Simulation summary

| crystal | symmetry | system | theory | result | observed |
|---|---|---|---|---|---|
| orthorhombic ordered PbS0.5Se0.5 | #65 | Sn substitutional on Pb (next to 2 S and 4 Se), 3.12% Sn doping | LAK | theoretical widest band gap in the vicinity of the Fermi level 0.796 eV; theoretical energy of the lowest unoccupied state relative to the highest occupied state 0.796 eV | undoped PbS0.5Se0.5 (alloy, Fm-3m): band gap 0.33 eV (300 K) |
| rhombohedral Y2InP | #166 | - | r2SCAN meta-GGA | DOS within ~0.4 eV of E_F 0.440 states/eV per atom | - |
| Nb | Im-3m | Al substituting for Nb, 1 in 32 | DFT-LDA | DOS within ~0.4 eV of E_F 1.327 states/eV per atom | - |
| orthorhombic Sr2Ni4Ga3Sn | #21 | Al substitutional on Ga (4-fold site), 1/9 substitution | r2SCAN meta-GGA | DOS within ~0.4 eV of E_F 0.577 states/eV per atom | - |
| orthorhombic Ga3As2Sb (110) | #36 | slab thickness = 4.0 Å | r2SCAN meta-GGA | electron affinity 3.6 eV | - |
| orthorhombic ZrNiSi2 (001) | #63 | slab thickness = 9.6 Å | DFT (PBEsol) | E_surf 1.7 J/m^2 | - |
| α-tin(II) oxide | - | Co substitutional on Sn, 1/16 substitution | r2SCAN+rVV10 | substitutional energy 1.3 eV | - |
| GeBiTe3 | P21/m | - | DFT-LDA | cell volume per atom 29 A^3/atom | - |